Simulation summary

1. clinoenstatite-type MgGeO₃(001) surface, 10.2 Å thick film: rigid-ion Morse (force field) surface energy 1.43 J/m2
2. trigonal Sr₂MnSnO₆ (P-3m1, trigonal): r²SCAN net magnetization 0.30 Bohr magnetons per atom
3. monoclinic Sc₂GeSiO₇ (Cm, monoclinic), nitrogen substituting for oxygen (NO) (site 3 of 5), 4.76% N substitution: LDA M_tot per cell 1 μB, largest atomic spin magnetic moment 0.676 μB
4. cubic CoTi(110) surface (Pm-3m, cubic), 16.6 Å thick film: PBE calculated band gap 0.00 eV [measured: bulk CoTi (Pm-3m): band gap = 0 eV (a metal, no gap)]
5. tetragonal Hf₂Au (I4/mmm, tetragonal): PBEsol density of electronic states g(E) within roughly 0.2 eV on either side of the Fermi level 0.362 states/eV per atom, average Fermi velocity 4.945 10⁵ m/s
6. cubic K₂SiF₆ (Fm-3m, cubic), neutral hydrogen interstitial (Hᵢ), 36-atom simulation cell: PBEsol largest atomic shift in the host crystal 0.006 Å
7. orthorhombic GeS (Pnma, orthorhombic), freestanding sheet, 1 monolayer: LDA ionization potential (IP) 5.20 eV [measured: GeS (orthorhombic layered, Pnma): ionisation energy = 5.74 eV (XPS)]
8. cubic SrPbTi₂O₆ (Fm-3m, cubic): PBEsol (remark: doubtful: the cell and its end members may not have kept one structure) energy of mixing ΔE_mix (reference states: SrTiO₃ and PbTiO₃, both in space group Pm-3m) -0.822 meV/atom
9. α-quartz GeO₂(0001) surface (P3₂21, trigonal), 7.6 Å thick film: PBE electron affinity (EA) 5.35 eV
10. orthorhombic ZrTiW₂N₂(010) surface (Amm2, orthorhombic), 14.1 Å thick film: r²SCAN calculated band gap 0.00 eV
11. orthorhombic CrB(001) surface, 11.6 Å thick film: PET-OMat-S (machine-learned potential) surface energy 3.88 J/m2
12. cubic AuSn₂ (Fm-3m, cubic): PBE+SOC density of electronic states g(E) within roughly 0.2 eV on either side of the Fermi level 0.513 states/eV per atom, average Fermi velocity 9.288 10⁵ m/s
13. orthorhombic NiCu₅(010) surface (Cmmm, orthorhombic), 15.9 Å thick film: EAM (force field) surface energy 1.50 J/m2
14. rhombohedral In₃Ga₂P₂As₃ (R3m, rhombohedral): PBEsol B_0 62 GPa
15. beta-LiAl(110) surface (Fd-3m, cubic), 4.5 Å thick film: PBE electron work function 3.65 eV
16. Ti2InN (P63/mmc): PBE density of electronic states g(E) within roughly 0.4 eV on either side of the Fermi level 0.495 states/eV per atom
17. hexagonal MoTe₂, freestanding sheet, 2-layer slab: LDA ionization potential (IP) 5.11 eV [measured: MoTe2 (P63/mmc): ionisation energy = 4.9 eV ((0001) face, photoemission)]
18. tetragonal TaC (I4/mmm, tetragonal), nitrogen substituting for carbon (NC), -2% (001) epitaxial strain, dopant fraction 1/16: LDA (remark: doubtful: the k-mesh, or the interpolation on it, may be too coarse) density of electronic states g(E) within roughly 0.4 eV on either side of the Fermi level 0.294 states/eV per atom
19. rhombohedral MoCoNi₃Si₇ (R3m, rhombohedral), tin substituting for silicon (SnSi) (site 5 of 7), 1 out of 21: LDA density of electronic states g(E) within roughly 0.4 eV on either side of the Fermi level 0.436 states/eV per atom
20. cubic Be₄ReGa (F-43m, cubic), aluminum substituting for gallium (AlGa), 1 out of 4: PBEsol density of electronic states g(E) within roughly 0.4 eV on either side of the Fermi level 0.479 states/eV per atom
21. rhombohedral Cd₂NF(11-20) surface (R-3m, rhombohedral), 3.5 Å thick film: PBEsol avg. NN distance r_NN 2.210 Å, slab thickness between the outermost nuclei 1.633 Å, minimum distance between any two atoms 2.181 Å
22. rock-salt RbF(001) surface, 17.2 Å thick film: HSE06@PBE calculated E_g (direct) 6.863 eV [measured: bulk RbF (rocksalt, Fm-3m): band gap = 10.5 eV (80 K, direct, Γ15(3/2)-Γ1 interband threshold, optical absorption)]
23. cubic Li₂PdIn (F-43m, cubic): PBEsol density of electronic states g(E) within roughly 0.4 eV on either side of the Fermi level 0.385 states/eV per atom
24. C49 HfSi2 (Cmcm), Ge substituting for Si (next to 4 Hf and 4 Si), 12.5% Ge: r²SCAN density of electronic states g(E) within roughly 0.4 eV on either side of the Fermi level 0.235 states/eV per atom
25. monoclinic AuCu₃Sn₄(010) surface (C2/m, monoclinic), 8.4 Å thick film: RPBE calculated band gap 0.00 eV
26. trigonal ordered Mg₀.₅Zn₀.₅O (P3m1, trigonal), nitrogen substituting for oxygen (NO) (site 4 of 6), 5.56% N substitution: PBEsol (remark: doubtful: the moment doesn't fit the electron count, so bands are partly filled on this k-mesh) M_tot per cell 0.840 μB, largest atomic spin magnetic moment 0.293 μB
27. rhombohedral GaAlPSb(11-20) surface (R3m, rhombohedral), 8.2 Å thick film: PET-OMAD-S (machine-learned potential) surface energy 0.62 J/m2
28. monoclinic BaCuB₂O₅ (C2, monoclinic), neutral hydrogen interstitial (Hᵢ), 27-atom simulation cell: PBE+D3 (remark: doubtful: the moment doesn't fit the electron count, so bands are partly filled on this k-mesh) M_tot per cell 1.595 μB, largest atomic spin magnetic moment 0.531 μB
29. Nb2VCN2 (I4/mmm), (001) surface, 13.4 Å film: PBE electron work function 3.06 eV
30. LiPd, (11-20) surface slab, approx. thickness 10 Å, Zn instead of the outermost Li: PBE electron work function 4.36 eV
31. monoclinic ordered Sn₁.₅Si₁.₅N₄ (Pm, monoclinic), neutral silicon-on-tin antisite defect (SiSn) (site 2 of 3), 28-atom simulation cell: HSE06@PBE calculated maximum gap around the Fermi energy 2.965 eV, calculated energy gap between occupied and unoccupied states 2.965 eV
32. monoclinic AgBi₂S₃Br(010) surface (P2₁/m, monoclinic), 6.0 Å thick film: PBEsol ionization potential (IP) 5.66 eV